Simulation summary

[r2SCAN] Sc3InN4 in P4/mmm (remark: without LO-TO splitting): top zone-centre optical mode = 629 cm-1
[PBEsol] CoF2 in P42/mnm, on the lattice of MnF2: transverse acoustic velocity v_T in polycrystalline form = 2.361 km s⁻¹, Debye temperature from elastic constants = 336.1 K; vs measured: unstrained CoF2 (rutile, P42/mnm): transverse speed of sound = 2.922 km/s (298 K, isotropic Hill average from single-crystal elastic constants, resonance), Debye temperature = 428.1 K (298 K, from elastic constants, from Hill average sound velocities at room temperature, resonance)
[PET-MAD-S 1.6 (machine-learned potential)] TiHfGeSi3 in C2, under biaxial strain of +1.2% in the (001) plane: strain energy = 3.474 meV atom⁻¹, average of the two in-plane principal stresses (tension taken as positive) = 2.900 GPa
[PBE] 15R-zinc monosulfide in R3m, uniaxial [11-20] strain of -3.6%, laterally clamped: CBM effective mass = 0.17 m_0; vs measured: unstrained ZnS (phase not stated): electron mass = 0.28 m_e (at Γ)
[LDA] Pd9FeMn2 in P4/mmm: net magnetization = 1.08 μ_B/atom
[RPBE] ordered Hf0.25Zr0.75S2 in P-42m: theoretical electronic band gap = 0.95 eV
[PBE] NbTaO5 in I4mm: volume = 19.2 Å³ per atom
[PBE] CoFe2 in I4/mmm (remark: not the ground state): net magnetization = 1.86 μ_B/atom
[PBEsol] Na3Cl2Br in I4/mmm, under biaxial strain of +3% in the (110) plane: a-axis lattice constant = 4.081 Å, lattice parameter c = 17.61 Å, calculated density = 2.491 g cm⁻³, mean nearest-neighbour distance = 2.826 Å, smallest first-neighbour distance of bromine = 2.825 Å, distance from Br to its farthest first-shell neighbor = 3.017 Å
[PBE+D3(BJ)] Bi2O3 (bismuth sesquioxide) in P4_2/mcm: density of states N(E) averaged over approximately E_F ± 0.2 eV = 0.059 states/eV per atom
[HSEsol] MgAl2SnO6 in R32: theoretical electronic band gap = 3.22 eV
[PET-MAD-S 1.6 (machine-learned potential)] alpha-disodium disulfide, [11-20] axis strained uniaxially by +2%: volume = 22.5 Å³ per atom; vs measured: unstrained NaS (R-3m): volume = 26.23 Å³/atom (diffraction)
[HSE06] Ge4SSe3 in Pm: theoretical E_g (direct) = 1.585 eV
[PET-OMat-S+D3(BJ) (machine-learned potential)] W2Mo2S7Se in Cm, +2.4% biaxial strain in the (100) plane: volume = 18.5 Å³ per atom
[PBEsol] BeBaSe2 in P3m1: formation energy per atom = -0.87 eV/atom
[PBE0@PBE] MgCd2SeTe2 in P3m1, under biaxial strain of +1% in the (0001) plane: theoretical electronic band gap = 1.86 eV
[rev-vdW-DF2] ordered W0.5Mo0.5S2 in Pm, under biaxial strain of +1.5% in the (001) plane: volume = 18.4 Å³ per atom
[PBE] Ni3Fe2Mn in Pmma, uniaxial [001] strain of +1.5%, laterally clamped: density of states N(E) averaged over approximately E_F ± 0.4 eV = 1.029 states/eV per atom, spin polarisation near the Fermi level = -14.05 %, largest local magnetic moment (spin contribution) = 2.684 μ_B, strain energy = 2.183 meV atom⁻¹, stress along the uniaxial loading direction (positive for tension) = 4.052 GPa
[PBEsol] AlIn6As4Sb3 in R3m: volume = 30.6 Å³ per atom
[Stillinger-Weber (force field)] ordered HgSe0.8Te0.2 in I-4m2, [001] axis strained uniaxially by +1%: strain energy = 0.324 meV atom⁻¹, stress along the uniaxial loading direction (positive for tension) = 0.357 GPa
[LDA] AuHO2, freestanding sheet, uniaxial ε = -1.5% along the shortest lattice translation: theoretical electronic band gap = 1.34 eV
[PBEsol+D3] SnCdO2 in P4mm: CBM effective mass = 0.35 m_0
[MACE-MPA-0 (machine-learned potential)] ordered Ga0.875Al0.125N in P3m1, under biaxial strain of -2% in the (0001) plane: volume = 11.2 Å³ per atom
[PBEsol] Sn2GeSiO8 in P2/m, +4.5% biaxial strain in the (001) plane: CBM effective mass = 0.19 m_0
[PBEsol] YNbN2S in P-6m2, +0.5% uniaxial strain along [0001] (remark: without LO-TO splitting): top zone-centre optical mode = 801 cm-1
[PET-OMAD-S+D3(BJ) (machine-learned potential)] In5P2As2Sb in Imm2, under biaxial strain of +1.5% in the (001) plane: strain energy = 2.488 meV atom⁻¹, average of the two in-plane principal stresses (tension taken as positive) = 0.958 GPa
[PET-OMat-S (machine-learned potential)] ordered W0.25Mo0.75Te2 in P-6m2 (remark: doubtful: it includes the strain energy of another functional's geometry): formation energy per atom = -0.22 eV/atom
[PBEsol] HgCdSTe in P3m1, under biaxial strain of -0.8% in the (0001) plane: a-axis lattice constant = 4.338 Å, lattice parameter c = 7.219 Å, calculated density = 6.672 g cm⁻³, mean nearest-neighbour distance = 2.599 Å, smallest first-neighbour distance of cadmium = 2.513 Å, distance from Cd to its farthest first-shell neighbor = 2.756 Å
[PBE0@PBE] ordered Sn0.5Si0.5O2 in Cmmm, +1% (001) biaxial strain, out-of-plane dimension fixed: theoretical electronic band gap = 4.50 eV
[PET-OMAD-S (machine-learned potential)] 2H-Si0.5Ge0.5, +2.4% (11-20) biaxial strain, out-of-plane dimension fixed: strain energy = 13.83 meV atom⁻¹, average of the two in-plane principal stresses (tension taken as positive) = 4.149 GPa
[r2SCAN] Cu2LiCsCl6 in I-4m2, at p = 1.5 GPa: density of states N(E) averaged over approximately E_F ± 0.2 eV = 0.185 states/eV per atom
[GW (G₀W₀@PBE)] SnTi2O6 in C222: theoretical E_g (direct) = 5.510 eV